First-principles data

Ca$_{2}$MgTl$_{4}$Al$_{2}$ in C2/m, No. 12 was studied in MACE-MPA-0 (machine-learned potential), where its V/N equals 26.3 A^3/atom. When CuNbO3 (C2/m) is measured, the volume is 13.54 Å³/atom (diffraction). CuNbO$_{3}$ in P2$_{1}$/c, No. 14 was studied in r2SCAN meta-GGA, where its V/N equals 11.1 A^3/atom. Sc4P2SeS in C2/c was studied in HSE06 hybrid DFT, where its V/N equals 18.8 A^3/atom. Within r2SCAN meta-GGA, Ca4Ru2CoIrSn8 in Cm is found to have a V/N of 22.0 A^3/atom. Mg$_{3}$Te$_{2}$Se in Immm, No. 71 was studied in MS-B86bl, where its V/N equals 24.7 A^3/atom. Within GAM, PdPt$_{3}$Si$_{8}$ in C2/m, No. 12 is found to have a V/N of 15.4 A^3/atom. Hf$_{2}$Au$_{3}$ in I4/mmm, No. 139 was studied in r2SCAN meta-GGA, where its V/N equals 18.8 A^3/atom. Within HISS, Zr$_{6}$C$_{5}$O in C2/m, No. 12 is found to have a V/N of 12.7 A^3/atom. BaMgLaBiO$_{5}$ in Imm2, No. 44 was studied in MACE-MPA-0 (machine-learned potential), where its V/N equals 15.7 A^3/atom. In the lab, PbTe (Fm-3m) shows a volume of 29.18 Å³/atom (diffraction). Within r2SCAN meta-GGA, rock-salt PbTe in Fm$\bar{3}$m, No. 225 is found to have a V/N of 34.9 A^3/atom. Within GGA-PBEsol, Na$_{2}$SnICl$_{3}$ in Amm2, No. 38 is found to have a V/N of 28.5 A^3/atom. Within vdW-DF3-opt2, Pt$_{5}$Te in C2/m, No. 12 is found to have a V/N of 16.5 A^3/atom. Within rev-vdW-DF2, Pt2Se3S in P-3m1 is found to have a V/N of 20.1 A^3/atom. Within rVV10, TlGeF2Br in P21/m is found to have a V/N of 23.9 A^3/atom. HfNi$_{2}$Si$_{2}$ in I4/mmm, No. 139 was studied in r2SCAN meta-GGA, where its V/N equals 13.3 A^3/atom. CaRhFeP$_{2}$ in F222, No. 22 was studied in GGA-PBEsol, where its V/N equals 14.7 A^3/atom. ilmenite-type MgSnO3 in R-3 was studied in HSE06 hybrid DFT, where its V/N equals 11.3 A^3/atom. Ca$_{2}$WO$_{5}$ in C2, No. 5 was studied in r2SCAN meta-GGA, where its V/N equals 15.0 A^3/atom. Within rVV10, Am2AsP in P4/mmm is found to have a V/N of 25.5 A^3/atom. Hf$_{3}$Co$_{2}$Li$_{3}$ in P$\bar{6}$2m, No. 189 was studied in GGA-PBEsol, where its V/N equals 16.3 A^3/atom. Within GGA-PBEsol, Fe$_{10}$CoPd in C2/m, No. 12 is found to have a V/N of 11.5 A^3/atom. Within GGA-PBEsol, ZnSn$_{4}$ in Ccce, No. 68 is found to have a V/N of 24.7 A^3/atom. ZrAu$_{2}$Ga in Fm$\bar{3}$m, No. 225 was studied in SevenNet-0 (machine-learned potential), where its V/N equals 18.7 A^3/atom. Within PBEsol+D3, MgHg$_{3}$STe$_{3}$ in Amm2, No. 38 is found to have a V/N of 31.0 A^3/atom.